Simulation summary

## Rb$_3$Ce$_2$CrS$_6$ [C2/m]
DFT-HSE06 results
computed least direct gap: 2.49 eV

## rutile (TiO$_2$), on the r2SCAN structure
evGW0 results
computed least direct gap: 3.57 eV
experiment: smallest direct gap = 3.2 eV (rutile)

## Ag$_2$ZnGeTe$_4$ [I$\bar{4}$]
GW (G0W0@r2SCAN) results
computed least direct gap: 0.98 eV
computed band gap with spin-orbit coupling: 0.81 eV
computed least direct gap with spin-orbit coupling: 0.81 eV

## LiSr2ReO6 [I4/m]
GW (G0W0@r2SCAN) results
computed least direct gap: 3.66 eV
computed band gap with spin-orbit coupling: 3.63 eV
computed least direct gap with spin-orbit coupling: 3.65 eV

## PtSnSe [Pca2$_1$]
GW (G0W0@r2SCAN) results
computed least direct gap: 0.82 eV
computed band gap with spin-orbit coupling: 0.58 eV
computed least direct gap with spin-orbit coupling: 0.84 eV

## Ru2Ge3 [P-4c2], on the r2SCAN structure
G0W0@r2SCAN results
computed least direct gap: 0.61 eV
experiment: band gap = 0.34 eV (tetragonal (high-temperature), high-temperature phase, from resistivity, resistivity vs temperature)

## FeBON [Pmc2$_1$]
DFT-HSE06 results
computed least direct gap: 2.56 eV

## CuMg$_2$GaSe$_4$ [I$\bar{4}$2m]
GW (G0W0@r2SCAN) results
computed least direct gap: 2.41 eV
computed band gap with spin-orbit coupling: 2.39 eV
computed least direct gap with spin-orbit coupling: 2.39 eV

## BaAg2SnS4 [I222], on the r2SCAN structure
G0W0@PBE results
computed least direct gap: 2.27 eV

## Cu2O [Pn-3m]
GW (G0W0@r2SCAN) results
computed least direct gap: 1.75 eV
quasiparticle weight at valence top: 0.68
quasiparticle weight at conduction bottom: 0.70
computed band gap with spin-orbit coupling: 1.67 eV
computed least direct gap with spin-orbit coupling: 1.67 eV
experiment: band gap = 2.1 eV (direct), band gap = 2.0 eV (0 K)

## BaCu2GeS4 [P3121]
GW (G0W0@r2SCAN) results
computed least direct gap: 2.41 eV
computed band gap with spin-orbit coupling: 2.39 eV
computed least direct gap with spin-orbit coupling: 2.39 eV
experiment: band gap = 2.47 eV (powder)

## LiNi$_2$TeO$_6$ [R3]
DFT-HSE06 results
computed least direct gap: 2.18 eV

## VBO$_4$ [I$\bar{4}$]
GW (G0W0@r2SCAN) results
computed least direct gap: 5.09 eV

## Cu2InGaTe2Se2 [C2]
GW (G0W0@r2SCAN) results
computed least direct gap: 0.91 eV
computed band gap with spin-orbit coupling: 0.80 eV
computed least direct gap with spin-orbit coupling: 0.80 eV

## Ca2VN3 [C2/c]
GW (G0W0@r2SCAN) results
computed least direct gap: 2.78 eV

## AgCuHgSiS$_4$ [I$\bar{4}$]
GW (G0W0@r2SCAN) results
computed least direct gap: 1.42 eV
computed band gap with spin-orbit coupling: 1.40 eV
computed least direct gap with spin-orbit coupling: 1.40 eV

## LaOI [P4/nmm]
GW (G0W0@r2SCAN) results
computed least direct gap: 5.56 eV
computed band gap with spin-orbit coupling: 5.24 eV
computed least direct gap with spin-orbit coupling: 5.24 eV
experiment: band gap = 4.82 eV (powder, diffuse reflectance), optical gap = 4.82 eV (powder, diffuse reflectance edge)

## Cu2GaBSe4 [I-4]
GW (G0W0@r2SCAN) results
computed least direct gap: 2.13 eV
computed band gap with spin-orbit coupling: 2.09 eV
computed least direct gap with spin-orbit coupling: 2.09 eV

## orthorhombic InVO$_4$, on the r2SCAN structure
G0W0@PBE results
computed least direct gap: 5.08 eV

## BaAgAs [P63/mmc]
GW (G0W0@r2SCAN) results
computed least direct gap: 0.71 eV
computed band gap with spin-orbit coupling: 0.66 eV
computed least direct gap with spin-orbit coupling: 0.66 eV

## half-Heusler DyNiSb
revTPSS results
remark: 4f levels left out
computed least direct gap: 1.26 eV

## ordered Cd$_{0.75}$Zn$_{0.25}$O [P$\bar{4}$3m]
GW (G0W0@HSE06) results
computed least direct gap: 1.95 eV
computed band gap with spin-orbit coupling: 1.92 eV
computed least direct gap with spin-orbit coupling: 1.92 eV
experiment: Cd0.75Zn0.25O (alloy, Fm-3m): optical gap = 2.8 eV

## Ag$_2$BeSnTe$_4$ [I$\bar{4}$2m]
GW (G0W0@HSE06) results
computed least direct gap: 0.56 eV

## chalcopyrite-type CuPN$_2$
GW (G0W0@r2SCAN) results
computed least direct gap: 3.54 eV
computed band gap with spin-orbit coupling: 3.25 eV
computed least direct gap with spin-orbit coupling: 3.50 eV

## Cu2HgSnSeS3 [Cm]
GW (G0W0@HSE06) results
computed least direct gap: 0.76 eV

## CuInHfS3 [Cmcm]
GW (G0W0@r2SCAN) results
computed least direct gap: 1.74 eV
quasiparticle weight at valence top: 0.73
quasiparticle weight at conduction bottom: 0.76
computed band gap with spin-orbit coupling: 1.72 eV
computed least direct gap with spin-orbit coupling: 1.74 eV

## BaPtIO6 [P312]
DFT-HSE06 results
computed least direct gap: 1.36 eV

## K$_8$Br$_4$Cl$_3$ [C2/m]
r2SCAN+rVV10 results
computed least direct gap: 0.89 eV

## Sr4AsSe2 [Cmcm]
DFT-HSE06 results
computed least direct gap: 0.64 eV

## Cu$_2$InGaTe$_4$ [I$\bar{4}$]
GW (G0W0@r2SCAN) results
computed least direct gap: 1.20 eV
computed band gap with spin-orbit coupling: 1.01 eV
computed least direct gap with spin-orbit coupling: 1.01 eV
experiment: Cu2InGaTe4 (alloy, I-42d): band gap = 1.27 eV (film, optical absorption)

## alpha-BaCu$_2$S$_2$
GW (G0W0@r2SCAN) results
computed least direct gap: 2.18 eV
computed band gap with spin-orbit coupling: 2.15 eV
computed least direct gap with spin-orbit coupling: 2.17 eV
experiment: band gap = 2.3 eV (α)

## HgIr(PO$_4$)$_2$ [C2/m]
DFT-HSE06 results
computed least direct gap: 1.43 eV